Computed values

| compound | space group | system | method | remark | result | measured |
|---|---|---|---|---|---|---|
| RhNiMo6 | Pm-3, cubic | - | DFT-LDA | - | mean density of states in a window of roughly ±0.2 eV centred on EF 1.250 states/eV per atom | - |
| H2ZnSO5 | P-1, triclinic | - | HSE06@PBE | - | calculated band gap 6.55 eV | - |
| ZrCl4 | P2/c, monoclinic | - | PBE+D3(BJ) | - | average volume per atom 27.6 Å³/atom | volume 27.82 Å³/atom (diffraction) |
| Pt2Sn2SSe7 | P3m1, trigonal | - | rev-vdW-DF2 | - | cell parameter a 3.794 Å; c-axis length 22.04 Å; density 7.330 g cm⁻³; average distance from each atom to its closest neighbor 2.621 Å | - |
| CoFeF2Cl2 | Cmmm, orthorhombic | - | DFT (PBE) | - | net magnetic moment μ 0.23 μB/atom | - |
| Fe2P-type BaCl2 | - | - | PBE+D3(BJ) | - | vt (polycrystal) 1.960 km s⁻¹; Debye characteristic temperature from elastic data 212.8 K | - |
| Pb2YPS6 | Fm-3m, cubic | - | PET-MAD-S 1.6 (machine-learned potential) | - | E_f -0.57 eV/atom | - |
| ScAlAs2 | P3m1 | - | DFT-LDA | without LO-TO splitting | highest-frequency Γ mode without LO–TO splitting 331 cm^-1 | - |
| HfSn | Pm-3m | - | DFT-LDA | - | mean density of states in a window of roughly ±0.2 eV centred on EF 1.316 states/eV per atom; average vF 3.728 10⁵ m/s | - |
| RbAlO2 | Fd-3m | -1.5% biaxial strain in the (110) plane | DFT (PBE) | - | density 3.667 g cm⁻³; average distance from each atom to its closest neighbor 2.132 Å; minimum distance from Al to its nearest neighbors 1.737 Å; largest Al–ligand distance in the first coordination shell 1.753 Å; out-of-plane strain ε⊥ for the (110) orientation 0.933 % | - |
| Cu3InO2 | R-3m, rhombohedral | at p = 2.5 GPa | LDA (VWN) | - | mean density of states in a window of roughly ±0.2 eV centred on EF 0.090 states/eV per atom | - |
| Zr3HfSi4 | Pm, monoclinic | applied [100]–[010] shear of +3.6% | revPBE | - | mean density of states in a window of roughly ±0.2 eV centred on EF 0.256 states/eV per atom | - |
| ZrLaNO2 | Pmma, orthorhombic | - | rSCAN | - | CBM effective mass 0.56 m0 | - |
| Ir2TiHfSi4 | Pm, monoclinic | -3% strain applied along the [010] axis | rev-vdW-DF2 | - | calculated band gap 0.00 eV | - |
| pentlandite Co9S8 | - | biaxial ε∥ = -1%, (001) plane | DFT (PBEsol) | - | average volume per atom 13.0 Å³/atom | unstrained Co9S8 (Fm-3m): volume 14.39 Å³/atom (diffraction) |
| PtZrSe4 | P2/c, monoclinic | biaxial ε∥ = +0.5%, (100) plane | PET-MAD-S 1.6+D3(BJ) (machine-learned potential) | - | average volume per atom 23.6 Å³/atom | - |
| GaLiO2 | Pna21, orthorhombic | ε_biax = +1% in the (010) plane, all other strains zero | DFT (PBE) | - | reciprocal of the direction-averaged inverse hole effective mass 1.180 m0; strain energy 1.166 meV per atom; ⟨σ∥⟩ (tension positive) 2.004 GPa | - |
| SnSeTe | - | sheet, in-plane εxx = εyy = +2.4% | DFT (PBEsol) | without LO-TO splitting | highest-frequency Γ mode without LO–TO splitting 211 cm^-1 | - |
| SiGe2N4 | P21/m, monoclinic | - | DFT (PBEsol) | doubtful | E_f -0.55 eV/atom | - |
| NbHfO4 | P21/c, monoclinic | - | DFT (PBEsol) | doubtful: it includes the strain energy of another functional's geometry | relative energy E_rel (reference: R-3m structure) -41.49 meV per atom | - |
| Sn2Ge2SSe3 | Pm, monoclinic | - | PBEsol0 | - | calculated direct band gap 1.940 eV | - |
| Fe8Zn3MnO16 | P-4m2, tetragonal | - | PBE+U | - | average volume per atom 11.2 Å³/atom | - |
| VMnAs2 | P-3m1, trigonal | - | DFT (PBEsol) | - | cell parameter a 3.454 Å; c-axis length 5.781 Å; density 7.111 g cm⁻³; average distance from each atom to its closest neighbor 2.448 Å | - |
| Ga2AlInAsBi3 | Cm, monoclinic | +1% strain applied along the [010] axis | DFT (PBEsol) | - | average volume per atom 30.9 Å³/atom | - |
| FeLiCl4 | Cmmm, orthorhombic | - | DFT (PBE) | not the ground state; doubtful | maximum site-projected spin moment 3.859 μ_B | - |
| wurtzite GaAs | P63mc, hexagonal | - | HSE06 hybrid DFT | - | calculated direct band gap 1.376 eV | GaAs (cubic, F-43m): band gap 1.42 eV (direct) |
| In2GeSiO7 | Cm, monoclinic | biaxial ε∥ = +1%, (001) plane | DFT (PBEsol) | - | average volume per atom 12.5 Å³/atom | - |
| NiCo2Mn | Pmm2, orthorhombic | - | DFT (PBEsol) | doubtful: it includes the strain energy of another functional's geometry | E_f 0.08 eV/atom | - |
| AlGaScN3 | P3m1, trigonal | - | DFT (PBEsol) | - | lowest ω_opt(Γ) (< 0 if imaginary) 134.7 cm^-1; one-third of the trace of the high-frequency dielectric tensor 8.013 | - |
| IrMn | C2/m | -1.5% biaxial strain in the (001) plane | DFT (PBEsol) | - | cell parameter a 4.544 Å; length of lattice vector b 2.643 Å; c-axis length 4.498 Å; density 16.16 g cm⁻³; average distance from each atom to its closest neighbor 2.598 Å; minimum distance from Ir to its nearest neighbors 2.598 Å | - |
| AsI3 | R-3, rhombohedral | +2% strain applied along the [1-100] axis | LAK | - | reciprocal of the direction-averaged inverse hole effective mass 1.870 m0 | - |
| molybdomenite (PbSeO3) | - | ε = +1% along [100], all other strain components zero | rev-vdW-DF2 | - | average distance from each atom to its closest neighbor 1.892 Å; minimum distance from Se to its nearest neighbors 1.721 Å; largest Se–ligand distance in the first coordination shell 1.743 Å | - |